With PBEsol, we obtain for NiCuPt (No. 216) (remark: without LO-TO splitting) a highest phonon wavenumber at q = 0 (without LO–TO splitting) of 274 cm-1.
With LDA, we obtain for SnCdF$_{4}$ (No. 166) (remark: doubtful; without LO-TO splitting) a highest phonon wavenumber at q = 0 (without LO–TO splitting) of 336 cm-1.
Calculations on 1T-HfSe$_{2}$ (No. 164) (+0.8% equibiaxial strain in (0001)) with PBE+D3(BJ) (remark: without LO-TO splitting) yield a highest phonon wavenumber at q = 0 (without LO–TO splitting) of 215 cm-1.
Calculations on PbCd$_{2}$SSe$_{2}$ (No. 119) with PBE (remark: without LO-TO splitting) yield a highest phonon wavenumber at q = 0 (without LO–TO splitting) of 228 cm-1.
Calculations on an ultrathin sheet of WS$_{2}$ (uniaxial strain ε$_{xx}$ = +1%, x ∥ shortest lattice vector) with r2SCAN (remark: without LO-TO splitting) yield a highest phonon wavenumber at q = 0 (without LO–TO splitting) of 434 cm-1.
Calculations on LiInO (No. 123) (at 10 GPa) with LDA (remark: without LO-TO splitting) yield a highest phonon wavenumber at q = 0 (without LO–TO splitting) of 437 cm-1.
Calculations on Nb$_{2}$TaC$_{3}$ (No. 155) ([0001] axis strained uniaxially by -1.5%) with PBEsol (remark: without LO-TO splitting) yield a highest phonon wavenumber at q = 0 (without LO–TO splitting) of 548 cm-1.
With PET-OMat-S (machine-learned potential), we obtain for CdPbSSe (R3m) (remark: without LO-TO splitting) a highest phonon wavenumber at q = 0 (without LO–TO splitting) of 245 cm-1.
Calculations on an ultrathin sheet of BiSbSe$_{3}$ (+4% in-plane biaxial strain) with rev-vdW-DF2 (remark: without LO-TO splitting) yield a highest phonon wavenumber at q = 0 (without LO–TO splitting) of 174 cm-1.
Calculations on Ga5P4As (Imm2) with GFN1-xTB (tight binding) (remark: without LO-TO splitting) yield a highest phonon wavenumber at q = 0 (without LO–TO splitting) of 338 cm-1.
Calculations on GaN with PET-MAD-S 1.6 (machine-learned potential) (remark: without LO-TO splitting) yield a highest phonon wavenumber at q = 0 (without LO–TO splitting) of 682 cm-1. In the lab, it shows a highest zone-centre phonon of 692 cm⁻¹ (300 K, inelastic x-ray scattering).
Calculations on MoAlN$_{2}$ (No. 164) (cell parameters taken from VMoN$_{2}$) with PET-OMat-S (machine-learned potential) (remark: without LO-TO splitting) yield a highest phonon wavenumber at q = 0 (without LO–TO splitting) of 676 cm-1.
Calculations on cotunnite (PbCl$_{2}$) (No. 62) (+3.6% equibiaxial strain in (010)) with PBEsol (remark: without LO-TO splitting) yield a highest phonon wavenumber at q = 0 (without LO–TO splitting) of 219 cm-1.
With GFN1-xTB (tight binding), we obtain for AlTi$_{4}$N$_{3}$ MAX phase (remark: without LO-TO splitting) a highest phonon wavenumber at q = 0 (without LO–TO splitting) of 479 cm-1. In the lab, it shows a highest zone-centre phonon of 596 cm⁻¹ (highest Raman-active mode, E1g, Raman spectroscopy).
Calculations on an ultrathin sheet of TiCdCl$_{6}$ with RPBE (remark: without LO-TO splitting) yield a highest phonon wavenumber at q = 0 (without LO–TO splitting) of 346 cm-1.
Calculations on HfAl$_{2}$CaO$_{6}$ (No. 121) with MACE-MPA-0 (machine-learned potential) (remark: without LO-TO splitting) yield a highest phonon wavenumber at q = 0 (without LO–TO splitting) of 787 cm-1.
Calculations on GaAl$_{2}$Sc$_{3}$N$_{6}$ (No. 25) with MACE-MPA-0 (machine-learned potential) (remark: without LO-TO splitting) yield a highest phonon wavenumber at q = 0 (without LO–TO splitting) of 673 cm-1.
With PBEsol, we obtain for Al$_{2}$CuRh (No. 123) (-1% equibiaxial strain in (001)) (remark: without LO-TO splitting) a highest phonon wavenumber at q = 0 (without LO–TO splitting) of 366 cm-1.
Calculations on Bi$_{2}$Te$_{2}$S (No. 166) with PBE+D3(BJ) (remark: without LO-TO splitting) yield a highest phonon wavenumber at q = 0 (without LO–TO splitting) of 192 cm-1.
Calculations on MgB$_{2}$Br$_{8}$ (No. 164) with PET-OMat-S+D3(BJ) (machine-learned potential) (remark: without LO-TO splitting) yield a highest phonon wavenumber at q = 0 (without LO–TO splitting) of 630 cm-1.
With PBEsol, we obtain for GaAs (F-43m) (on the lattice of GaP) (remark: without LO-TO splitting) a highest phonon wavenumber at q = 0 (without LO–TO splitting) of 304 cm-1. When unstrained GaAs (F-43m) is measured, the highest zone-centre phonon is 269.1 cm⁻¹ (polycrystal, 295 K, micro-Raman).
Calculations on TiSi (No. 65) with PBE (remark: without LO-TO splitting) yield a highest phonon wavenumber at q = 0 (without LO–TO splitting) of 352 cm-1.
With r2SCAN, we obtain for Sm (No. 194) (remark: without LO-TO splitting) a highest phonon wavenumber at q = 0 (without LO–TO splitting) of 72 cm-1.
Calculations on LaH$_{2}$F (No. 191) with PBEsol (remark: without LO-TO splitting) yield a highest phonon wavenumber at q = 0 (without LO–TO splitting) of 1122 cm-1.